Within r²SCAN, the BaSrCrO₄(100) surface [P2₁/m, monoclinic] (slab thickness = 11.1 Å) is found to have a largest spin moment on one atom of 1.558 μB. Within r²SCAN, NiTa₂O₆ [P4₂/mnm, tetragonal] is found to have a largest spin moment on one atom of 1.690 μB. Experimentally, NiTa2O6 (P42/mnm) has an ordered moment of 1.93 μB (for Ni, at 2 K, by neutron diffraction, on a powder). The (10-10) surface of Fe3Co2Pt [P-3m1] (14.0 Å film) was studied in HSE06 (remark: doubtful: the result may have an error that comes from the set-up or the analysis), where its largest spin moment on one atom equals 3.439 μB. Within rMS-RPBEl, CrSbSe₃ [Pnma, orthorhombic] is found to have a largest spin moment on one atom of 3.102 μB. BaOsCoO₆ [P312, trigonal] was studied in HSE06, where its largest spin moment on one atom equals 0.523 μB. V_P× in CrPO₅ [Cc, monoclinic] (28-atom simulation cell) was studied in r²SCAN (remark: doubtful), where its largest spin moment on one atom equals 0.366 μB. the YNiF₅(110) surface [C2/c, monoclinic] (slab thickness = 10.1 Å) was studied in PBEsol (remark: not the ground state), where its largest spin moment on one atom equals 1.671 μB. PdSi15O32 [P1] was studied in r²SCAN, where its largest spin moment on one atom equals 0.762 μB. Within PBEsol, Ir_Ga (site 1 of 2) in 2H ε-GaSe (1 of 16 replaced) is found to have a largest spin moment on one atom of 0.023 μB. the NaGdSe₂(112̄0) surface [R3̄m, rhombohedral] (slab thickness = 8.3 Å) was studied in optPBE-vdW, where its largest spin moment on one atom equals 6.761 μB. the MnSbSe₂Br(001) surface [Pnma, orthorhombic] (slab thickness = 12.7 Å) was studied in r2SCAN+rVV10 (remark: not the ground state), where its largest spin moment on one atom equals 4.566 μB. Within r²SCAN, CaCr2Se4 [P2/m] is found to have a largest spin moment on one atom of 3.091 μB.